Computed values

Compound, Space group, Case, Method, Remark, Result, expt.
GdCuO2, P63/mmc, -3% biaxial strain in the (0001) plane, PBEsol, -, largest local spin magnetic moment μ_spin 6.832 μB; strain energy 16.89 meV/atom; average in-plane stress (tensile positive) -5.923 GPa, -
orthorhombic Zn₂LiNaK₂Se₄, "C222, no. 21", -, PET-OMAD-S (machine-learned potential), -, ΔHf -0.96 eV per atom, -
MgCd2ZnO4, Pm, -, MACE-MPA-0 (machine-learned potential), -, ΔHf -1.65 eV per atom, -
La3ZnIn2, P4/mmm, -, PET-MAD-S 1.6 (machine-learned potential), -, VRH shear modulus G 13.41 GPa; Young's modulus (Voigt–Reuss–Hill average) 36.31 GPa; C11 50.03 GPa; C12 30.81 GPa; C13 45.18 GPa; C33 59.85 GPa, -
cubic Cu₂NiRh, "Fm3̄m, no. 225", -, mBEEF, -, ΔHf 0.14 eV per atom, -
MoRu3, P63/mmc, -, r2SCAN+SOC, -, density of electronic states g(E) within roughly 0.2 eV on either side of the Fermi level 0.985 states/eV per atom, -
Ca2ZnGa, Fm-3m, -, r2SCAN, -, average volume per atom 24.3 Å³ per atom, -
CsIO3, R3m, -, HSE06, -, computed electronic band gap 4.30 eV, band gap = 4.2 eV (powder)
tetragonal Cu₂CaSrSi₂, "P4mm, no. 99", -, PET-OMat-S (machine-learned potential), without LO-TO splitting, highest Γ-point phonon frequency 277 1/cm, -
rhombohedral magnesium hafnate, "R3̄, no. 148", -, AM05, without LO-TO splitting, highest Γ-point phonon frequency 665 1/cm, -
ilmenite CdSnO3, R-3, +1.2% biaxial strain in the (10-10) plane, r2SCAN, -, strain energy 2.464 meV/atom; average in-plane stress (tensile positive) 2.512 GPa, -
Ca3Se2Te, P-3m1, -, SOGGA, -, bulk elastic modulus 48 GPa, -
rhombohedral Pt₂Ti₂GeSi, "R3m, no. 160", -1% biaxial strain in the (0001) plane, PBEsol, without LO-TO splitting, highest Γ-point phonon frequency 333 1/cm, -
monoclinic AlScN₂, "C2/m, no. 12", -, HSE06+BSE, -, refractive index at 589 nm including excitonic effects 2.529, -
tetragonal PtMo₂Ta, "P4₂/mmc, no. 131", -, r2SCAN+D3(BJ)-ATM+SOC, -, density of electronic states g(E) within roughly 0.2 eV on either side of the Fermi level 1.025 states/eV per atom, -
monoclinic Y₄CSeS₂, "P2/m, no. 10", -, PET-MAD-S 1.6 (machine-learned potential), -, average volume per atom 20.9 Å³ per atom, -
ScRhPtAu, Pmmm, -, r2SCAN, -, minimum optical phonon frequency ω_min at the Γ point (imaginary modes negative) 92.58 1/cm, -
rhombohedral BiMgO₃, "R3̄, no. 148", -, HISS, -, C13 93.40 GPa; C33 250.7 GPa; C44 74.86 GPa; Poisson's ratio νH in the Hill approximation 0.277; polycrystalline P-wave velocity 5.992 km s⁻¹; transverse sound velocity vt of the polycrystalline aggregate 3.326 km s⁻¹, -
BaPt2Zn2, I4/mmm, at 3 GPa, PBEsol, -, density of electronic states g(E) within roughly 0.2 eV on either side of the Fermi level 0.379 states/eV per atom, -
Ge5SSe3Te, R3m, -, HSE06, -, computed smallest direct gap 0.941 eV, -
monoclinic AuNO₂F₆, "P2/m, no. 10", at 2 GPa, SevenNet-0+D3(BJ) (machine-learned potential), -, minimum optical phonon frequency ω_min at the Γ point (imaginary modes negative) -32.67 1/cm, -
AgCuF6, P312, +3.6% shear strain between [11-20] and [1-100], LDA+U, "doubtful: a missing or small moment may come from starting with too little spin, or none", computed electronic band gap 0.00 eV, -
tetragonal NbHfSc₂O, "P4/mmm, no. 123", -, LAK, doubtful: it includes the strain energy of another functional's geometry, ΔHf -1.15 eV per atom, -
kesterite-type CZTS, -, -4.5% uniaxial strain along [001], PET-OMat-S+D3(BJ) (machine-learned potential), -, orientation-averaged phonon thermal conductivity at 300 K 9.037 W/(m·K); κph(300 K) perpendicular to the c axis 9.313 W/(m·K); c-axis component of the lattice thermal conductivity tensor at 300 K 8.486 W/(m·K); Tr(κL)/3 at 300 K with zero isotopic mass variance 9.202 W/(m·K), "unstrained Cu2ZnSnS4 (I-4): thermal conductivity = 5.1 W/(m K) (single crystal, 295 K, 3-omega method)"
trigonal Li₃FrS₂, "P3̄m1, no. 164", -, DD-PBE0, -, computed electronic band gap 4.92 eV, -
HfCoNiSi3, R3m, at 2 GPa, WC, -, density of electronic states g(E) within roughly 0.2 eV on either side of the Fermi level 0.347 states/eV per atom, -
cubic AlNiRuTi, "F4̄3m, no. 216", -, PBEsol, -, C44 109.6 GPa; Poisson's ratio νH in the Hill approximation 0.361; polycrystalline P-wave velocity 6.192 km s⁻¹; transverse sound velocity vt of the polycrystalline aggregate 2.890 km s⁻¹; Debye temperature from elastic constants 411.3 K, -
In3AlN2As2, R3m, -, LDA, -, density of electronic states g(E) within roughly 0.2 eV on either side of the Fermi level 0.096 states/eV per atom, -
HfSi4C3Ge2, Cm, -, LDA, doubtful: it includes the strain energy of another functional's geometry, ΔHf 0.17 eV per atom, -
monoclinic TiZrTe₄, "C2/m, no. 12", +2.4% uniaxial strain along [100], LDA, -, minimum optical phonon frequency ω_min at the Γ point (imaginary modes negative) 75.91 1/cm, -
trigonal GaGeIO₆, "P312, no. 149", on the lattice of GaPbIO6, PBEsol, -, minimum optical phonon frequency ω_min at the Γ point (imaginary modes negative) -155.3 1/cm; mean high-frequency relative permittivity 5.169; n∞ (orientational average) 2.273, -
orthorhombic Pt₃NiTa₆, "Amm2, no. 38", +1.5% biaxial strain in the (100) plane, PBEsol, without LO-TO splitting, highest Γ-point phonon frequency 184 1/cm, -